Simulation summary

- Mg4Sn3 (Immm): vdW-DF2 (remark: doubtful: it includes the strain energy of another functional's geometry) formation energy per atom 0.03 eV atom⁻¹
- CsCl-type RhIn (Pm-3m), Mn substituting for Rh, 1 in 16: DFT (LDA) average DOS within approximately ±0.4 eV of the Fermi level 0.467 states/eV per atom
- AgCu$_2$GaS$_4$ (Pmn2$_1$): DFT-HSE06 average DOS within approximately ±0.4 eV of the Fermi level 0.520 states/eV per atom
- VB$_2$ (P$\bar{3}$m1), boron-site tellurium (Te$_{B}$), 1 out of 36: DFT-r2SCAN unit-cell parameter a 3.034 angstrom, lattice parameter c 3.071 angstrom, ⟨d⟩ from the doped site to its 3 NNs 2.084 angstrom, relative variation of the volume per atom 5.270 %
- Zn3Se2Te (Cc): DFT-r2SCAN average volume per atom 24.6 A^3/atom
- Sc6SeS5 (C2/m), P substituting for S (site 2 of 3), 1 in 20: r²SCAN+D3(BJ) substitutional energy 0.69 eV
- (001)-oriented ZrF$_4$ surface (P2$_1$/c), 15.3 Å thin film: WC (remark: doubtful: it includes the strain energy of another functional's geometry) surface energy γ 0.62 J/m2
- (110)-oriented WRhPt surface (I4mm), 9.7 Å thin film: r²SCAN+rVV10 (remark: doubtful: it includes the strain energy of another functional's geometry) surface energy γ 3.21 J/m2
- Au3Cu2 (Fmmm): r²SCAN+D3(BJ) average volume per atom 14.9 A^3/atom
- NaO (P6$_3$/mmc), oxygen-site sulfur (S$_{O}$), 1 out of 16: TPSSh calculated widest gap in the density of states around E$_F$ 2.914 eV, calculated gap between the highest occupied and lowest unoccupied levels 2.914 eV
- CdSnO3 (Pnma): optB88-vdW calculated widest gap in the density of states around E$_F$ 1.020 eV, calculated gap between the highest occupied and lowest unoccupied levels 1.020 eV [experiment: band gap 3.0 eV (powder)]
- TlCl (Fm-3m), (110) surface, 11.2 Å film: DFT-PBEsol ionization potential 5.21 eV
- YRu2CP (C2/c), La substituting for Y, 1 in 6: rev-vdW-DF2 (remark: doubtful: it includes the strain energy of another functional's geometry) substitutional energy 0.46 eV
- Ti$_3$Mo$_{13}$ (Amm2), neutral molybdenum vacancy defect (Vac$_{Mo}$) (site 1 of 7), 32-atom supercell, Ti-rich conditions: DFT-HSE06 (remark: doubtful: it includes the strain energy of another functional's geometry) formation energy 3.88 eV
- RuP$_3$ (P$\bar{1}$): rev-vdW-DF2 calculated widest gap in the density of states around E$_F$ 0.985 eV, calculated gap between the highest occupied and lowest unoccupied levels 0.985 eV
- GeSi$_3$C$_3$Sn (Amm2): DFT (LDA) average DOS within approximately ±0.4 eV of the Fermi level 0.099 states/eV per atom
- fergusonite LuNbO$_4$, lutetium-site platinum (Pt$_{Lu}$), 1 out of 4: DFT (LDA) total spin magnetic moment of the cell 1 Bohr magnetons, highest spin moment of any atom 0.548 Bohr magnetons
- (010)-oriented LaBiO$_2$Se surface (P2$_1$/m), 8.1 Å thin film: DFT-HSE06 calculated lowest direct bandgap 3.151 eV
- Y6GeTe3Se2 (C2/m), Cl substituting for Te (site 1 of 2), 1 in 9: N12 average DOS within approximately ±0.4 eV of the Fermi level 0.426 states/eV per atom
- 4H-AgI (P6$_3$mc): r²SCAN+D3(BJ) average volume per atom 32.0 A^3/atom [experiment: AgI (P6mm): volume 34.45 Å³/atom (diffraction)]
- Co3PtAl4 (Im-3m): DFT-r2SCAN magnetization M 0.24 Bohr magnetons per atom
- Ag$_2$AlGaS$_4$ (I$\bar{4}$): DFT-PBEsol isotropic aggregate V$_P$ 4.824 km s⁻¹, speed of sound (shear waves, polycrystal) 2.212 km s⁻¹, elastic Debye temperature θ$_D$ 269.9 K
- PtSn$_2$V$_2$Se$_{10}$ (Cm), ultrathin sheet, 2-layer-thick film: rVV10 (remark: not the ground state; doubtful) magnetization M 0.04 Bohr magnetons per atom
- Mg$_2$Rh, (110) thin film, ~11 Å thick: rMS-RPBEl E$_{vac}$ − E$_F$ 3.96 eV
- (001)-oriented Y$_2$Sb surface (P4/nmm), 8.4 Å thin film: r²SCAN+SOC (remark: doubtful: it includes the strain energy of another functional's geometry) surface energy γ 0.86 J/m2
- Y2OsNiGe4 (Pm): DFT-r2SCAN unit-cell parameter a 4.145 angstrom, unit-cell parameter b 4.236 angstrom, lattice parameter c 8.703 angstrom, density ρ 8.020 g/cc, average nearest-neighbor distance ⟨d$_{NN}$⟩ 2.535 angstrom, Ge–neighbour distance averaged over the 3 closest atoms 2.434 angstrom
- (010)-oriented MoBiO$_4$ surface (Pnc2), 5.4 Å thin film: PBEsol+DMFT calculated energy band gap 0.00 eV
- ordered InP$_{0.6}$Sb$_{0.4}$ (C2), neutral phosphorus-on-antimony antisite (P$_{Sb}$), relative to the pure elements, supercell of 40 atoms: AM05 (remark: doubtful: it includes the strain energy of another functional's geometry) formation energy -0.16 eV
- NiAuSn$_4$ (P4/mmm), neutral tin-on-gold antisite (Sn$_{Au}$), relative to the pure elements, supercell of 24 atoms: SevenNet-0 (machine-learned potential) formation energy 0.83 eV
- Al2SiO5 (Pnnm), H substituting for O (site 4 of 4), 1 in 20: DFT-HSE06 calculated widest gap in the density of states around E$_F$ 3.484 eV, calculated gap between the highest occupied and lowest unoccupied levels 2.117 eV, total spin magnetic moment of the cell 1 Bohr magnetons, highest spin moment of any atom 0.157 Bohr magnetons [experiment: undoped Al2SiO5 (andalusite, Pnnm): band gap 9.2 eV (300 K, normal-incidence specular reflectance)]
- (100)-oriented BaMnFeAs$_2$ surface (I$\bar{4}$m2), 5.9 Å thin film: DFT-HSE06 E$_{vac}$ − E$_F$ 3.30 eV
- Sr2Cu2CoO2S2 (I4/mmm): HSE12 (remark: doubtful) calculated energy band gap 1.46 eV